Relaxed structures from a DFT study of Zr on Ge's site in Ge (Fd-3m)

They can include metastable forms and reference structures, such as a clean host or a free molecule. Learned potentials proposed many of the starting structures, and made any amorphous part.

A periodic cell (Ge53Zr, charge -2), relaxed in r2SCAN:
54
Lattice="8.5147 -8.5147 0 8.5147 0 8.5147 0 -8.5147 8.5147" pbc="T T T"
Ge 4.994 -3.557 1.862
Ge 8.027 -6.602 2.334
Ge 1.943 -0.528 2.333
Ge 3.635 -4.924 3.458
Ge 9.214 -10.659 3.625
Ge 6.419 -7.865 3.621
Ge 4.985 -6.386 4.889
Ge 2.171 -3.583 4.897
Ge 7.8 -3.559 4.904
Ge 4.976 -0.755 4.897
Ge 7.769 -9.306 5.077
Ge 10.706 -6.355 5.084
Ge 9.272 -13.45 6.326
Ge 3.624 -7.787 6.324
Ge 12.072 -10.668 6.363
Ge 9.235 -7.83 6.427
Ge 6.401 -4.987 6.359
Ge 6.354 -10.712 6.52
Ge 2.272 -6.285 7.626
Ge 7.677 -0.86 7.618
Ge 7.816 -12.178 7.847
Ge 10.664 -9.264 7.82
Ge 4.894 -9.244 7.846
Ge 7.805 -6.394 7.816
Ge 13.579 -6.417 7.842
Ge 4.978 -3.574 7.783
Ge 10.657 -3.48 7.85
Zr 9.23 -16.351 9.012
Ge 12.097 -13.481 9.189
Ge 9.231 -10.696 9.232
Ge 14.888 -10.694 9.19
Ge 6.374 -7.827 9.23
Ge 12.1 -7.829 9.229
Ge 9.239 -4.962 9.228
Ge 6.569 -13.692 9.384
Ge 3.384 -10.489 9.389
Ge 10.662 -12.11 10.649
Ge 7.804 -9.259 10.634
Ge 13.524 -9.251 10.644
Ge 4.955 -6.401 10.646
Ge 10.676 -6.389 10.631
Ge 7.816 -3.543 10.648
Ge 6.338 -10.722 11.982
Ge 9.242 -7.824 12.033
Ge 12.063 -16.3 12.14
Ge 9.273 -13.513 12.143
Ge 14.909 -13.496 12.071
Ge 12.083 -10.667 12.071
Ge 13.495 -12.083 13.51
Ge 10.656 -9.232 13.472
Ge 7.828 -6.414 13.468
Ge 14.856 -16.371 14.832
Ge 9.214 -10.711 14.843
Ge 12.123 -13.456 15.032

A periodic cell (Ge127Zr), relaxed in r2SCAN:
128
Lattice="11.353 -11.353 0 11.353 0 11.353 0 -11.353 11.353" pbc="T T T"
Zr 11.49 -11.215 1.286
Ge 10.623 -8.959 2.15
Ge 7.764 -6.36 2.142
Ge 4.995 -3.59 2.144
Ge 2.395 -0.725 2.143
Ge 12.13 -13.467 3.528
Ge 9.24 -10.582 3.528
Ge 6.367 -7.806 3.551
Ge 3.55 -4.989 3.552
Ge 10.666 -12.047 4.936
Ge 7.782 -9.218 4.987
Ge 13.486 -9.224 4.969
Ge 4.948 -6.41 4.997
Ge 10.626 -6.361 5.01
Ge 2.139 -3.574 4.986
Ge 7.796 -3.56 4.977
Ge 4.995 -0.729 5.007
Ge 12.061 -16.353 6.412
Ge 9.237 -13.47 6.359
Ge 14.901 -13.494 6.401
Ge 6.353 -10.645 6.413
Ge 12.068 -10.641 6.385
Ge 3.526 -7.828 6.419
Ge 9.213 -7.807 6.402
Ge 6.375 -4.981 6.397
Ge 10.645 -14.895 7.792
Ge 7.813 -12.065 7.791
Ge 13.48 -12.069 7.809
Ge 10.642 -9.231 7.808
Ge 16.323 -9.22 7.802
Ge 7.773 -6.413 7.827
Ge 13.489 -6.386 7.801
Ge 4.946 -3.583 7.826
Ge 10.626 -3.589 7.778
Ge 7.766 -0.727 7.776
Ge 4.897 -9.266 7.871
Ge 2.089 -6.457 7.869
Ge 14.879 -16.363 9.241
Ge 9.228 -16.313 9.21
Ge 6.394 -13.48 9.21
Ge 12.06 -13.488 9.225
Ge 17.721 -13.493 9.219
Ge 9.219 -10.648 9.223
Ge 14.901 -10.641 9.215
Ge 6.344 -7.83 9.243
Ge 12.066 -7.806 9.215
Ge 9.214 -4.988 9.221
Ge 12.073 -19.279 9.34
Ge 3.425 -10.635 9.341
Ge 10.621 -0.734 10.383
Ge 10.646 -17.737 10.625
Ge 7.805 -14.903 10.635
Ge 13.478 -14.911 10.647
Ge 4.972 -12.063 10.624
Ge 10.638 -12.07 10.642
Ge 16.313 -12.066 10.64
Ge 7.798 -9.232 10.646
Ge 13.481 -9.228 10.639
Ge 19.157 -9.224 10.64
Ge 10.644 -6.397 10.642
Ge 16.322 -6.386 10.636
Ge 7.78 -3.576 10.633
Ge 13.485 -3.553 10.641
Ge 4.897 -6.459 10.681
Ge 1.824 -9.531 10.948
Ge 9.155 -19.071 12.04
Ge 3.637 -13.552 12.04
Ge 20.59 -13.469 11.997
Ge 14.778 -19.281 12.052
Ge 17.704 -16.355 12.059
Ge 6.385 -16.32 12.053
Ge 12.058 -16.328 12.065
Ge 9.218 -13.488 12.061
Ge 14.897 -13.485 12.059
Ge 6.377 -10.648 12.064
Ge 12.059 -10.647 12.055
Ge 17.735 -10.641 12.051
Ge 9.221 -7.81 12.059
Ge 14.901 -7.805 12.053
Ge 12.066 -4.972 12.053
Ge 13.5 -17.736 13.48
Ge 10.639 -14.908 13.48
Ge 16.33 -14.894 13.478
Ge 7.8 -12.068 13.48
Ge 13.477 -12.067 13.478
Ge 19.186 -12.044 13.459
Ge 4.973 -9.207 13.48
Ge 10.64 -9.231 13.479
Ge 16.314 -9.229 13.477
Ge 7.814 -6.378 13.478
Ge 13.479 -6.395 13.479
Ge 10.666 -3.521 13.461
Ge 17.75 -19.149 14.895
Ge 9.218 -16.32 14.905
Ge 14.909 -16.309 14.894
Ge 20.591 -16.299 14.883
Ge 6.389 -13.49 14.905
Ge 12.057 -13.486 14.896
Ge 17.761 -13.469 14.883
Ge 9.22 -10.65 14.897
Ge 14.895 -10.647 14.895
Ge 12.06 -7.813 14.897
Ge 14.992 -21.976 14.969
Ge 12.083 -19.068 14.97
Ge 16.327 -17.733 16.313
Ge 13.483 -14.9 16.316
Ge 19.168 -14.894 16.306
Ge 10.642 -12.067 16.318
Ge 16.33 -12.063 16.307
Ge 7.809 -9.224 16.316
Ge 13.477 -9.233 16.323
Ge 10.645 -6.38 16.307
Ge 17.74 -21.991 17.736
Ge 14.908 -19.153 17.731
Ge 20.581 -19.15 17.726
Ge 12.069 -16.319 17.738
Ge 17.747 -16.312 17.727
Ge 9.219 -13.488 17.733
Ge 14.91 -13.479 17.724
Ge 12.056 -10.651 17.741
Ge 19.162 -17.734 19.149
Ge 16.326 -14.898 19.149
Ge 13.499 -12.064 19.151
Ge 10.646 -9.209 19.152
Ge 20.509 -21.978 20.488
Ge 12.082 -13.551 20.488
Ge 17.743 -19.154 20.569
Ge 14.906 -16.317 20.569

A periodic cell (Ge53Zr), relaxed in HSE06:
54
Lattice="8.5147 -8.5147 0 8.5147 0 8.5147 0 -8.5147 8.5147" pbc="T T T"
Zr 8.645 -8.41 1.375
Ge 7.823 -6.107 2.123
Ge 4.987 -3.555 2.115
Ge 2.428 -0.728 2.124
Ge 9.339 -10.647 3.507
Ge 6.41 -7.704 3.505
Ge 3.557 -4.979 3.529
Ge 7.871 -9.179 4.869
Ge 10.688 -6.366 4.919
Ge 7.816 -3.529 4.947
Ge 5.006 -0.722 4.945
Ge 4.91 -6.405 5
Ge 2.13 -3.63 5.003
Ge 12.077 -10.652 6.349
Ge 6.441 -10.608 6.293
Ge 9.27 -7.782 6.342
Ge 6.399 -4.973 6.349
Ge 9.254 -13.601 6.476
Ge 3.451 -7.792 6.474
Ge 7.861 -0.678 7.563
Ge 7.848 -12.03 7.724
Ge 5.017 -9.204 7.723
Ge 13.521 -6.37 7.739
Ge 10.682 -3.535 7.74
Ge 10.675 -9.215 7.755
Ge 7.835 -6.378 7.755
Ge 4.911 -3.625 7.765
Ge 1.794 -6.74 8.073
Ge 11.953 -13.611 9.133
Ge 6.373 -13.399 9.145
Ge 3.656 -10.686 9.146
Ge 14.924 -10.642 9.053
Ge 9.255 -10.632 9.187
Ge 6.416 -7.797 9.185
Ge 12.105 -7.783 9.165
Ge 9.267 -4.949 9.167
Ge 13.567 -9.191 10.547
Ge 7.855 -3.488 10.546
Ge 10.709 -12.045 10.567
Ge 7.84 -9.21 10.595
Ge 10.673 -6.379 10.583
Ge 5.001 -6.346 10.567
Ge 14.954 -13.437 11.979
Ge 6.422 -10.631 12.023
Ge 12.132 -10.607 11.979
Ge 9.258 -7.791 12.021
Ge 12.186 -16.274 12.08
Ge 9.3 -13.377 12.084
Ge 13.533 -12.033 13.395
Ge 10.71 -9.203 13.408
Ge 7.845 -6.342 13.409
Ge 14.911 -16.285 14.796
Ge 12.118 -13.449 14.84
Ge 9.287 -10.656 14.796

A periodic cell (Ge53Zr, charge -1, net moment 1 μB), relaxed in HSE06:
54
Lattice="8.5147 -8.5147 0 8.5147 0 8.5147 0 -8.5147 8.5147" pbc="T T T"
Ge 7.816 -6.497 1.998
Ge 2.026 -0.697 2.009
Ge 4.929 -3.588 2.131
Ge 9.266 -10.659 3.555
Ge 6.368 -7.762 3.553
Ge 3.512 -5.002 3.568
Ge 7.798 -9.23 4.918
Ge 4.891 -6.429 5.006
Ge 10.644 -6.392 4.974
Ge 2.086 -3.623 5.006
Ge 7.737 -3.483 5.071
Ge 5.038 -0.785 5.075
Ge 9.187 -13.602 6.422
Ge 12.036 -10.704 6.416
Ge 6.379 -10.646 6.362
Ge 3.422 -7.84 6.42
Ge 9.202 -7.827 6.377
Ge 6.328 -4.994 6.413
Ge 7.771 -12.108 7.767
Ge 4.915 -9.256 7.769
Ge 10.633 -9.237 7.797
Ge 7.79 -6.398 7.798
Ge 13.48 -6.397 7.756
Ge 10.631 -3.55 7.759
Ge 1.614 -6.894 7.858
Ge 5.032 -3.487 7.867
Ge 8.147 -0.361 7.917
Ge 11.972 -13.566 8.955
Ge 15.071 -10.47 9.11
Ge 6.36 -13.506 9.237
Ge 3.523 -10.672 9.239
Ge 9.184 -10.672 9.193
Ge 6.353 -7.845 9.196
Ge 12.068 -7.807 9.207
Ge 9.219 -4.962 9.208
Zr 10.477 -15.072 10.547
Ge 10.635 -12.058 10.586
Ge 7.785 -9.242 10.618
Ge 13.537 -9.211 10.588
Ge 4.968 -6.399 10.596
Ge 10.625 -6.403 10.613
Ge 7.817 -3.489 10.586
Ge 14.895 -13.453 11.974
Ge 6.367 -10.667 12.045
Ge 12.088 -10.648 11.974
Ge 9.206 -7.822 12.047
Ge 12.175 -16.447 12.118
Ge 9.105 -13.372 12.107
Ge 13.485 -12.056 13.412
Ge 10.65 -9.278 13.408
Ge 7.752 -6.375 13.406
Ge 14.974 -16.33 14.933
Ge 12.077 -13.464 14.865
Ge 9.211 -10.57 14.939

A periodic cell (Ge53Zr, charge -2), relaxed in HSE06:
54
Lattice="8.5147 -8.5147 0 8.5147 0 8.5147 0 -8.5147 8.5147" pbc="T T T"
Ge 7.851 -6.535 1.987
Ge 2.007 -0.656 2.012
Ge 4.937 -3.585 2.127
Ge 9.263 -10.656 3.534
Ge 6.369 -7.771 3.533
Ge 3.516 -4.999 3.567
Ge 7.79 -9.239 4.911
Ge 10.637 -6.411 4.941
Ge 4.904 -6.439 4.993
Ge 2.08 -3.608 4.992
Ge 7.752 -3.489 5.084
Ge 5.044 -0.782 5.096
Ge 9.206 -13.584 6.428
Ge 6.369 -10.655 6.359
Ge 12.034 -10.714 6.422
Ge 3.437 -7.825 6.428
Ge 9.201 -7.831 6.367
Ge 6.322 -5 6.414
Ge 7.772 -12.104 7.763
Ge 4.918 -9.257 7.769
Ge 10.625 -9.24 7.796
Ge 1.595 -6.916 7.835
Ge 7.787 -6.409 7.797
Ge 13.482 -6.386 7.756
Ge 10.636 -3.546 7.761
Ge 4.994 -3.532 7.879
Ge 8.175 -0.321 7.957
Ge 11.924 -13.578 8.977
Ge 15.057 -10.486 9.07
Ge 6.379 -13.514 9.249
Ge 9.168 -10.661 9.201
Ge 6.354 -7.853 9.207
Ge 12.07 -7.809 9.205
Ge 9.215 -4.962 9.207
Ge 3.516 -10.659 9.254
Zr 10.517 -15.034 10.528
Ge 10.617 -12.017 10.577
Ge 7.779 -9.242 10.632
Ge 13.538 -9.228 10.579
Ge 4.983 -6.426 10.6
Ge 10.622 -6.407 10.617
Ge 7.8 -3.488 10.579
Ge 14.892 -13.46 11.969
Ge 12.08 -10.643 11.974
Ge 12.202 -16.458 12.114
Ge 9.108 -13.349 12.083
Ge 6.368 -10.674 12.066
Ge 9.205 -7.821 12.065
Ge 13.473 -12.066 13.405
Ge 10.664 -9.269 13.424
Ge 7.76 -6.355 13.418
Ge 14.992 -16.319 14.948
Ge 12.057 -13.48 14.855
Ge 9.214 -10.55 14.959

A periodic cell (Ge53Zr, charge -4), relaxed in HSE06:
54
Lattice="8.5147 -8.5147 0 8.5147 0 8.5147 0 -8.5147 8.5147" pbc="T T T"
Ge 7.896 -6.617 1.847
Ge 1.905 -0.623 1.863
Ge 5.052 -3.466 2.187
Ge 9.346 -10.61 3.551
Ge 6.422 -7.678 3.55
Ge 3.611 -4.904 3.613
Ge 7.818 -9.209 4.902
Ge 10.619 -6.409 4.881
Ge 5.037 -6.316 5.038
Ge 2.204 -3.472 5.034
Ge 7.947 -3.521 5.042
Ge 5.014 -0.553 5.057
Ge 9.289 -13.457 6.385
Ge 6.401 -10.62 6.364
Ge 9.224 -7.804 6.385
Ge 3.554 -7.741 6.392
Ge 12.169 -10.605 6.484
Ge 6.413 -4.863 6.49
Ge 6.995 -1.514 6.866
Ge 7.804 -12.061 7.784
Ge 4.954 -9.224 7.788
Ge 10.65 -9.21 7.817
Ge 1.905 -6.59 7.826
Ge 7.812 -6.385 7.817
Ge 13.429 -6.255 7.859
Ge 10.769 -3.613 7.862
Ge 5.099 -3.408 8.052
Ge 11.994 -13.549 9.072
Ge 9.227 -10.65 9.249
Ge 6.418 -13.451 9.309
Ge 3.572 -10.621 9.311
Ge 6.37 -7.804 9.251
Ge 12.06 -7.774 9.269
Ge 9.25 -4.981 9.272
Ge 15.286 -10.268 9.482
Ge 10.622 -12.164 10.611
Ge 4.86 -6.406 10.614
Ge 7.805 -9.222 10.671
Ge 13.488 -9.166 10.712
Ge 10.672 -6.362 10.725
Ge 7.863 -3.551 10.714
Ge 11.945 -16.428 11.985
Ge 9.115 -13.609 11.973
Ge 14.856 -13.493 12.011
Ge 12.048 -10.684 12.01
Ge 9.224 -7.804 12.127
Ge 6.437 -10.587 12.214
Ge 13.479 -12.062 13.458
Ge 10.707 -9.24 13.478
Ge 7.794 -6.312 13.473
Ge 12.039 -13.508 14.866
Ge 15.006 -16.103 15.111
Ge 9.422 -10.583 15.088
Zr 8.536 -8.51 16.936

A periodic cell (Ge53Zr, charge -3, net moment 1 μB), relaxed in HSE06:
54
Lattice="8.5147 -8.5147 0 8.5147 0 8.5147 0 -8.5147 8.5147" pbc="T T T"
Ge 7.892 -6.581 1.918
Ge 1.938 -0.639 1.928
Ge 5.034 -3.488 2.173
Ge 9.34 -10.635 3.574
Ge 6.4 -7.681 3.573
Ge 3.596 -4.922 3.597
Ge 7.818 -9.208 4.905
Ge 10.632 -6.4 4.897
Ge 5.014 -6.319 5.036
Ge 7.906 -3.562 4.998
Ge 2.2 -3.499 5.031
Ge 4.96 -0.602 5.002
Ge 9.281 -13.467 6.395
Ge 6.404 -10.619 6.365
Ge 9.226 -7.801 6.378
Ge 3.545 -7.744 6.402
Ge 12.149 -10.636 6.472
Ge 6.384 -4.878 6.478
Ge 6.937 -1.573 7.08
Ge 7.809 -12.057 7.785
Ge 4.96 -9.22 7.785
Ge 10.649 -9.217 7.797
Ge 1.939 -6.555 7.85
Ge 7.804 -6.383 7.797
Ge 13.482 -6.303 7.837
Ge 10.729 -3.562 7.838
Ge 5.112 -3.393 8.03
Zr 8.601 -16.957 8.535
Ge 12.023 -13.519 9.078
Ge 9.23 -10.644 9.239
Ge 6.377 -7.801 9.239
Ge 12.07 -7.786 9.238
Ge 9.239 -4.968 9.239
Ge 6.429 -13.461 9.295
Ge 3.569 -10.612 9.296
Ge 15.407 -10.138 9.659
Ge 10.633 -12.145 10.6
Ge 4.879 -6.395 10.6
Ge 7.806 -9.221 10.658
Ge 13.47 -9.156 10.732
Ge 10.674 -6.358 10.676
Ge 7.869 -3.564 10.727
Ge 11.961 -16.394 11.977
Ge 9.153 -13.586 11.975
Ge 14.855 -13.497 12.02
Ge 12.044 -10.685 12.021
Ge 9.235 -7.794 12.087
Ge 6.429 -10.599 12.181
Ge 13.482 -12.059 13.465
Ge 10.7 -9.22 13.465
Ge 7.813 -6.321 13.458
Ge 12.053 -13.499 14.88
Ge 14.953 -16.196 14.974
Ge 9.343 -10.612 14.975

A periodic cell (Ge53Zr, charge -2, net moment 2 μB), relaxed in HSE06:
54
Lattice="8.5147 -8.5147 0 8.5147 0 8.5147 0 -8.5147 8.5147" pbc="T T T"
Ge 2.004 -0.717 1.928
Ge 7.837 -6.487 2.011
Ge 4.925 -3.581 2.125
Ge 9.283 -10.644 3.536
Ge 6.378 -7.756 3.557
Ge 3.516 -4.998 3.571
Ge 7.808 -9.231 4.916
Ge 4.897 -6.428 5.011
Ge 10.591 -6.356 4.964
Ge 2.087 -3.603 4.997
Ge 7.713 -3.44 5.058
Ge 5.012 -0.725 5.059
Ge 9.209 -13.587 6.413
Ge 6.386 -10.656 6.352
Ge 12.049 -10.69 6.407
Ge 3.425 -7.834 6.422
Ge 9.215 -7.828 6.376
Ge 6.333 -4.979 6.409
Ge 10.634 -3.572 7.736
Ge 7.78 -12.11 7.769
Ge 4.918 -9.269 7.757
Ge 10.634 -9.247 7.803
Ge 7.793 -6.403 7.786
Ge 13.487 -6.396 7.757
Ge 1.647 -6.854 7.869
Ge 5.028 -3.487 7.868
Ge 8.188 -0.35 7.978
Ge 11.99 -13.556 8.968
Ge 15.071 -10.477 9.116
Ge 6.367 -13.506 9.247
Ge 3.513 -10.695 9.213
Ge 9.195 -10.688 9.213
Ge 6.361 -7.854 9.179
Ge 12.072 -7.81 9.211
Ge 9.217 -4.965 9.207
Zr 10.502 -15.065 10.556
Ge 10.619 -12.098 10.615
Ge 7.787 -9.246 10.615
Ge 13.536 -9.217 10.602
Ge 4.976 -6.404 10.557
Ge 10.624 -6.405 10.621
Ge 7.813 -3.497 10.599
Ge 12.142 -16.495 12.049
Ge 14.885 -13.474 11.974
Ge 12.071 -10.659 11.981
Ge 6.325 -10.628 12.046
Ge 9.202 -7.825 12.058
Ge 9.073 -13.388 12.169
Ge 13.48 -12.07 13.414
Ge 10.647 -9.281 13.424
Ge 7.752 -6.373 13.423
Ge 12.067 -13.492 14.851
Ge 14.995 -16.342 14.962
Ge 9.199 -10.565 14.962

A periodic cell (Ge53Zr, charge -2), relaxed in HSE06 with forces of up to 0.10 eV/Å left:
54
Lattice="8.5147 -8.5147 0 8.5147 0 8.5147 0 -8.5147 8.5147" pbc="T T T"
Ge 7.849 -6.498 2.015
Ge 1.972 -0.66 1.982
Ge 4.927 -3.575 2.125
Ge 9.255 -10.655 3.532
Ge 6.375 -7.765 3.538
Ge 3.513 -4.995 3.568
Ge 7.786 -9.242 4.917
Ge 10.62 -6.397 4.933
Ge 4.909 -6.43 4.99
Ge 2.08 -3.599 4.99
Ge 7.738 -3.475 5.096
Ge 5.032 -0.763 5.083
Ge 9.207 -13.581 6.423
Ge 6.363 -10.665 6.359
Ge 12.03 -10.701 6.417
Ge 3.444 -7.817 6.418
Ge 9.197 -7.826 6.364
Ge 6.319 -4.996 6.424
Ge 7.774 -12.106 7.764
Ge 4.916 -9.255 7.758
Ge 10.621 -9.234 7.796
Ge 1.615 -6.894 7.823
Ge 7.788 -6.411 7.798
Ge 13.488 -6.401 7.761
Ge 10.636 -3.552 7.757
Ge 4.983 -3.522 7.877
Ge 8.189 -0.342 7.969
Ge 11.97 -13.624 8.986
Ge 15.053 -10.491 9.072
Ge 6.368 -13.503 9.249
Ge 3.511 -10.652 9.245
Ge 9.179 -10.673 9.205
Ge 6.362 -7.864 9.201
Ge 12.07 -7.814 9.213
Ge 9.215 -4.963 9.209
Zr 10.503 -15.032 10.53
Ge 10.614 -12.04 10.585
Ge 7.786 -9.252 10.629
Ge 13.544 -9.229 10.587
Ge 5.013 -6.418 10.579
Ge 10.621 -6.408 10.62
Ge 7.799 -3.491 10.581
Ge 14.901 -13.466 11.974
Ge 12.081 -10.652 11.972
Ge 12.196 -16.449 12.082
Ge 9.097 -13.339 12.109
Ge 6.361 -10.665 12.066
Ge 9.205 -7.826 12.066
Ge 13.471 -12.078 13.404
Ge 10.666 -9.273 13.423
Ge 7.762 -6.364 13.426
Ge 12.065 -13.493 14.86
Ge 15 -16.335 14.958
Ge 9.216 -10.553 14.958

A periodic cell (Ge53Zr), relaxed in DD-RSH-CAM with forces of up to 0.10 eV/Å left:
54
Lattice="8.5147 -8.5147 0 8.5147 0 8.5147 0 -8.5147 8.5147" pbc="T T T"
Zr 8.629 -8.426 1.391
Ge 7.833 -6.104 2.115
Ge 4.986 -3.557 2.115
Ge 2.431 -0.721 2.117
Ge 9.348 -10.646 3.505
Ge 6.412 -7.693 3.503
Ge 3.556 -4.98 3.532
Ge 7.874 -9.175 4.858
Ge 10.686 -6.368 4.921
Ge 7.816 -3.53 4.949
Ge 5.006 -0.722 4.947
Ge 4.903 -6.41 5.006
Ge 2.125 -3.637 5.01
Ge 12.076 -10.655 6.349
Ge 6.445 -10.605 6.287
Ge 9.268 -7.784 6.343
Ge 6.396 -4.974 6.349
Ge 9.266 -13.617 6.493
Ge 3.435 -7.78 6.49
Ge 7.867 -0.672 7.564
Ge 7.853 -12.03 7.717
Ge 5.016 -9.2 7.716
Ge 13.52 -6.372 7.738
Ge 10.68 -3.536 7.74
Ge 10.675 -9.216 7.755
Ge 7.833 -6.378 7.755
Ge 4.905 -3.631 7.768
Ge 1.764 -6.77 8.107
Ge 14.925 -10.641 9.043
Ge 11.939 -13.625 9.121
Ge 6.373 -13.397 9.138
Ge 3.659 -10.686 9.139
Ge 9.255 -10.633 9.187
Ge 6.414 -7.798 9.186
Ge 12.106 -7.785 9.167
Ge 9.265 -4.949 9.169
Ge 13.577 -9.188 10.545
Ge 7.858 -3.478 10.543
Ge 10.717 -12.047 10.561
Ge 7.84 -9.21 10.596
Ge 10.673 -6.38 10.583
Ge 5 -6.339 10.561
Ge 14.957 -13.433 11.975
Ge 6.421 -10.631 12.024
Ge 12.137 -10.603 11.975
Ge 9.258 -7.791 12.024
Ge 12.189 -16.268 12.08
Ge 9.307 -13.374 12.085
Ge 13.533 -12.032 13.394
Ge 10.717 -9.198 13.409
Ge 7.849 -6.334 13.409
Ge 14.913 -16.279 14.793
Ge 12.118 -13.45 14.84
Ge 9.292 -10.654 14.794

A periodic cell (Ge53Zr, charge -1, net moment 1 μB), relaxed in DD-RSH-CAM with forces of up to 0.17 eV/Å left:
54
Lattice="8.5147 -8.5147 0 8.5147 0 8.5147 0 -8.5147 8.5147" pbc="T T T"
Ge 7.826 -6.51 1.988
Ge 2.013 -0.687 1.998
Ge 4.928 -3.589 2.129
Ge 9.27 -10.657 3.555
Ge 6.37 -7.758 3.553
Ge 3.511 -5.003 3.568
Ge 7.798 -9.229 4.916
Ge 4.887 -6.432 5.009
Ge 10.642 -6.393 4.966
Ge 2.083 -3.626 5.009
Ge 7.735 -3.481 5.077
Ge 5.04 -0.788 5.081
Ge 9.193 -13.609 6.43
Ge 12.034 -10.708 6.418
Ge 6.38 -10.645 6.363
Ge 3.414 -7.834 6.428
Ge 9.203 -7.826 6.375
Ge 6.324 -4.996 6.415
Ge 7.773 -12.11 7.766
Ge 4.913 -9.254 7.767
Ge 10.632 -9.237 7.797
Ge 7.791 -6.399 7.799
Ge 13.48 -6.397 7.753
Ge 10.63 -3.549 7.757
Ge 1.608 -6.901 7.874
Ge 5.036 -3.483 7.872
Ge 8.157 -0.351 7.932
Ge 11.968 -13.571 8.935
Ge 15.079 -10.462 9.105
Ge 6.364 -13.511 9.238
Ge 3.518 -10.668 9.24
Ge 9.185 -10.674 9.194
Ge 6.35 -7.843 9.197
Ge 12.069 -7.808 9.206
Ge 9.219 -4.96 9.208
Zr 10.487 -15.062 10.553
Ge 10.639 -12.066 10.579
Ge 7.787 -9.241 10.617
Ge 13.541 -9.21 10.587
Ge 4.96 -6.395 10.59
Ge 10.624 -6.404 10.613
Ge 7.817 -3.485 10.585
Ge 14.893 -13.453 11.969
Ge 6.367 -10.668 12.042
Ge 12.087 -10.65 11.969
Ge 12.175 -16.454 12.115
Ge 9.098 -13.372 12.103
Ge 9.206 -7.822 12.051
Ge 13.487 -12.055 13.411
Ge 10.653 -9.279 13.41
Ge 7.751 -6.372 13.408
Ge 14.981 -16.334 14.939
Ge 12.075 -13.466 14.861
Ge 9.207 -10.563 14.945

A periodic cell (Ge53Zr, charge -2), relaxed in DD-RSH-CAM:
54
Lattice="8.5147 -8.5147 0 8.5147 0 8.5147 0 -8.5147 8.5147" pbc="T T T"
Ge 7.861 -6.551 1.974
Ge 1.99 -0.646 2.001
Ge 4.935 -3.587 2.125
Ge 9.267 -10.654 3.536
Ge 6.372 -7.767 3.534
Ge 3.515 -5.002 3.566
Ge 7.789 -9.24 4.912
Ge 10.633 -6.417 4.934
Ge 4.899 -6.44 4.995
Ge 2.08 -3.612 4.994
Ge 7.751 -3.486 5.089
Ge 5.048 -0.785 5.101
Ge 9.209 -13.589 6.437
Ge 6.367 -10.656 6.359
Ge 12.033 -10.716 6.423
Ge 3.432 -7.824 6.436
Ge 9.2 -7.832 6.368
Ge 6.321 -5.002 6.414
Ge 7.771 -12.104 7.763
Ge 4.917 -9.258 7.769
Ge 10.625 -9.24 7.796
Ge 7.787 -6.41 7.797
Ge 13.48 -6.384 7.755
Ge 10.637 -3.549 7.76
Ge 1.594 -6.917 7.854
Ge 5.004 -3.523 7.881
Ge 8.182 -0.311 7.967
Ge 11.926 -13.577 8.96
Ge 15.067 -10.476 9.071
Ge 6.382 -13.518 9.25
Ge 9.167 -10.66 9.2
Ge 6.354 -7.854 9.206
Ge 12.07 -7.809 9.204
Ge 9.215 -4.962 9.207
Ge 3.511 -10.656 9.256
Zr 10.528 -15.023 10.543
Ge 10.618 -12.023 10.57
Ge 7.778 -9.242 10.633
Ge 13.54 -9.226 10.579
Ge 4.977 -6.425 10.593
Ge 10.62 -6.409 10.615
Ge 7.803 -3.486 10.579
Ge 14.889 -13.459 11.964
Ge 12.081 -10.646 11.97
Ge 12.202 -16.468 12.111
Ge 9.098 -13.349 12.079
Ge 6.368 -10.676 12.064
Ge 9.205 -7.821 12.067
Ge 13.472 -12.067 13.404
Ge 10.665 -9.27 13.423
Ge 7.76 -6.352 13.418
Ge 12.053 -13.483 14.847
Ge 14.996 -16.318 14.953
Ge 9.214 -10.546 14.965

A periodic cell (Ge53Zr, charge -4), relaxed in DD-RSH-CAM:
54
Lattice="8.5147 -8.5147 0 8.5147 0 8.5147 0 -8.5147 8.5147" pbc="T T T"
Ge 7.909 -6.634 1.831
Ge 1.889 -0.606 1.846
Ge 5.057 -3.461 2.186
Ge 9.356 -10.604 3.545
Ge 6.426 -7.669 3.547
Ge 3.614 -4.901 3.614
Ge 7.819 -9.208 4.894
Ge 10.618 -6.411 4.874
Ge 5.039 -6.313 5.042
Ge 2.206 -3.469 5.037
Ge 7.954 -3.522 5.042
Ge 5.014 -0.543 5.058
Ge 9.294 -13.463 6.391
Ge 6.403 -10.617 6.362
Ge 9.224 -7.805 6.381
Ge 3.549 -7.736 6.397
Ge 12.176 -10.603 6.486
Ge 6.414 -4.856 6.494
Ge 6.987 -1.522 6.859
Ge 7.805 -12.063 7.783
Ge 4.952 -9.224 7.788
Ge 10.648 -9.212 7.815
Ge 1.899 -6.599 7.844
Ge 7.81 -6.388 7.815
Ge 13.43 -6.253 7.864
Ge 10.772 -3.613 7.868
Ge 5.104 -3.401 8.062
Ge 11.995 -13.548 9.067
Ge 6.426 -13.455 9.316
Ge 9.227 -10.653 9.251
Ge 3.567 -10.613 9.318
Ge 6.367 -7.804 9.253
Ge 12.059 -7.777 9.269
Ge 9.248 -4.984 9.273
Ge 15.29 -10.265 9.478
Ge 10.619 -12.172 10.612
Ge 4.852 -6.408 10.614
Ge 7.803 -9.224 10.671
Ge 13.49 -9.164 10.713
Ge 10.672 -6.362 10.729
Ge 7.865 -3.55 10.716
Ge 11.937 -16.438 11.979
Ge 9.104 -13.618 11.967
Ge 14.853 -13.495 12.008
Ge 12.046 -10.686 12.006
Ge 9.221 -7.805 12.129
Ge 6.437 -10.586 12.222
Ge 13.479 -12.062 13.457
Ge 10.708 -9.24 13.479
Ge 7.793 -6.31 13.473
Ge 12.037 -13.51 14.863
Ge 15.009 -16.104 15.116
Ge 9.422 -10.581 15.093
Zr 8.539 -8.51 16.923
